| compound | symmetry | system | lab value | functional | remark | result |
|---|---|---|---|---|---|---|
| MoSeS | P-3m1, trigonal | +2.4% biaxial strain in the (0001) plane | - | PBE+D3(BJ) | - | a 3.289 Å; c 12.30 Å; density 5.965 g/cm^3; avg. NN distance rNN 2.462 Å; min. Se–1NN distance 2.538 Å; distance from Se to its farthest first-shell neighbor 2.538 Å |
| CoF2 | P4_2/mnm, tetragonal | -3% biaxial strain in the (001) plane | unstrained CoF2 (rutile, P42/mnm): ordered moment = 2.57 μB (powder, for Co, neutron diffraction) | PBE | - | maximum spin magnetic moment on a single atom 2.627 μ_B |
| L12 GaFe3 | - | - | GaFe3 (Fm-3m): ordered moment = 1.5 μB (for Fe, 298 K, site A) | PBE | - | C12 158.4 GPa; C44 120.0 GPa; maximum spin magnetic moment on a single atom 2.380 μ_B; ν (Hill average) 0.347 |
| Ge2PbC3 | P3m1, trigonal | -0.75% uniaxial strain along [0001] | - | LDA | - | density of electronic states g(E) within roughly 0.2 eV on either side of the Fermi level 0.056 states/eV per atom; strain energy per atom 0.759 meV per atom; tension-positive uniaxial stress -2.598 GPa |
| Mo3SiC4 | P-43m, cubic | - | - | optB86b-vdW | - | computed energy gap 0.00 eV |
| PtRuTaTi | Pmmm, orthorhombic | - | - | PBEsol | - | density of electronic states g(E) within roughly 0.2 eV on either side of the Fermi level 0.976 states/eV per atom; average electron speed at the Fermi level 4.342 10⁵ m/s; G_VRH 85.84 GPa; Hill Young's modulus EH 230.8 GPa; Drude plasma energy ħω_p averaged over directions 6.254 eV; ρ × λ (directional average) 6.434 10⁻¹⁶ Ω m² |
| LiCl | Pm-3m, cubic | - | LiCl (Fm-3m): band gap = 9.4 eV | PBE0@PBE | - | computed energy gap 6.32 eV |
| Al2CuIr | P4/mmm, tetragonal | - | - | PBEsol | - | K0 188 GPa |
| Ni2CuO3 | I4/mmm, tetragonal | - | - | PBE | - | density of electronic states g(E) within roughly 0.2 eV on either side of the Fermi level 0.548 states/eV per atom; electron spin polarization in an energy window around EF 33.50 %; maximum spin magnetic moment on a single atom 1.363 μ_B |
| Cr5Te8 | C2/m, monoclinic | +2% biaxial strain in the (001) plane | unstrained CrTe1.6 (alloy, C2/m): saturation moment per atom = 0.9231 μB (saturation magnetization) | LDA | - | magnetic moment per atom 0.63 μB/atom |
| CdGePb2O4 | I4mm, tetragonal | - | - | r2SCAN | - | conduction-band effective mass 1.66 m₀ |
| ordered Al0.25In0.75 | Pm-3m, cubic | - | - | r2SCAN | doubtful | density of electronic states g(E) within roughly 0.2 eV on either side of the Fermi level 0.498 states/eV per atom; average electron speed at the Fermi level 12.27 10⁵ m/s |
| Mo2WTaP4 | Pmm2, orthorhombic | - | - | r2SCAN | - | density of electronic states g(E) within roughly 0.2 eV on either side of the Fermi level 0.355 states/eV per atom |
| TiZrBa2O6 | Amm2, orthorhombic | +2% biaxial strain in the (100) plane | - | rigid-ion Morse (force field) | doubtful; without LO-TO splitting | highest Γ-point phonon frequency 764 cm-1 |
| CuSmBiO4 | I4mm, tetragonal | +2.4% uniaxial strain along [100] | - | PBE | - | c 12.60 Å; density 8.203 g/cm^3; avg. NN distance rNN 2.165 Å; min. Cu–1NN distance 1.946 Å; distance from Cu to its farthest first-shell neighbor 2.018 Å; average Poisson strain -0.857 % |
| pyrite-type GeO2 | - | at 6 GPa | GeO2 (rutile, P42/mnm) at ambient pressure: optical gap = 5.35 eV (direct-allowed transition) | PBE0@PBE | - | computed lowest direct band-gap energy E_dir 3.801 eV |
| RuNiCuAl | P4mm | +1% uniaxial strain along [001] | - | RPBE | - | atomic volume 12.8 Å³ per atom |
| Si3CO8 | C2 | +1.5% biaxial strain in the (001) plane | - | PBEsol | - | distance from O to its farthest first-shell neighbor 1.621 Å; strain perpendicular to the (001) plane -0.168 % |
| NbSiCSn | Cm, monoclinic | at 0.5 GPa | - | PET-OMAD-S (machine-learned potential) | - | atomic volume 16.0 Å³ per atom |
| Ba2H3NO6 | P-62m, hexagonal | +1% uniaxial strain along [0001] | unstrained Ba2H3NO6 (P-62m): volume = 13.09 Å³/atom (150 K, diffraction) | PBEsol | - | atomic volume 12.9 Å³ per atom |
| CaMg2Bi2 | P-3m1 | -4.5% uniaxial strain along [11-20] | - | GW (G₀W₀@PBEsol) | - | computed energy gap 1.02 eV |
| NiHfGe2Si2 | F222, orthorhombic | - | - | PBE | - | density of electronic states g(E) within roughly 0.2 eV on either side of the Fermi level 0.569 states/eV per atom |
| Li6CS | P-6m2 | - | - | MACE-MPA-0 (machine-learned potential) | without LO-TO splitting | highest Γ-point phonon frequency 502 cm-1 |
| AlIr | Pnma, orthorhombic | on the lattice of IrSi | - | r2SCAN | - | avg. NN distance rNN 2.458 Å; average of the 8 shortest interatomic distances from the Al site 2.533 Å |